Simulation summary

Formula, System, Theory, Hole mass (harmonic mean over directions) [m_e], Energy relative to the unstrained cell [meV/atom], Shear stress [GPa], experimental value
delta-GaSe, +1.2% shear strain between [11-20] and [0001], rev-vdW-DF2, 0.193, 0.100, 0.110, "GaSe (P63mc): hole mass = 2.16 m_e (film, 1 layer, in the basal plane, room-temperature ARPES)"